DFT results

We ran GGA-PBEsol on BiF₂KSn₂ [No. 187] (at 2 GPa) and found that its volume is 20.7 Å³ per atom. When Mo₃N₄W [No. 187] is calculated with GGA-PBEsol, the volume is 9.9 Å³ per atom. Measurements on unstrained C (Fd-3m) find a volume of 5.67 Å³/atom (313 K, diffraction). When C (carbon) [No. 227] (-1% biaxial strain in the (001) plane) is calculated with MACE-MPA-0 (machine-learned potential), the volume is 5.6 Å³ per atom. We ran rev-vdW-DF2 on SeTe₇WZr₃ [No. 6] and found that its volume is 28.4 Å³ per atom. When unstrained CdGa2Se4 (I-4) is measured, the volume is 25.28 Å³/atom (diffraction). When defect chalcopyrite cadmium selenogallate (+4.5% biaxial strain in the (001) plane) is calculated with PET-OMAD-S (machine-learned potential), the volume is 26.1 Å³ per atom. We ran GGA-PBEsol on InGaAs2 [Pmm2] and found that its volume is 25.4 Å³ per atom. When Co3NiSi8 [Cmmm] (+0.5% biaxial strain in the (001) plane) is calculated with LDA, the volume is 12.4 Å³ per atom. Experimentally, RhTi (P4/mmm) has a volume of 14.60 Å³/atom (diffraction). When B2 RhTi is calculated with GGA-PBEsol, the volume is 14.6 Å³ per atom. When AlInSb₂ [No. 160] is calculated with SevenNet-0 (machine-learned potential), the volume is 33.2 Å³ per atom. Measurements on SiC (P63mc) find a volume of 10.34 Å³/atom (8-layer polytype, diffraction). We ran BLYP on 8H-carborundum and found that its volume is 10.8 Å³ per atom. When Al2GaP3 [Cc] is calculated with GGA-PBEsol, the volume is 20.4 Å³ per atom. We ran PET-OMAD-S (machine-learned potential) on Ge₆PbSi₅ [No. 115] and found that its volume is 22.7 Å³ per atom. We ran GGA-PBEsol on half-Heusler LiMgP and found that its volume is 17.7 Å³ per atom. When IMgPV [No. 123] is calculated with GGA-PBE, the volume is 21.5 Å³ per atom. When Hf₃Sn [No. 225] is calculated with GGA-PBEsol, the volume is 20.8 Å³ per atom. When SnWO5 [Pm] (-3.6% uniaxial strain along [001]) is calculated with SevenNet-l3i5 (machine-learned potential), the volume is 13.9 Å³ per atom.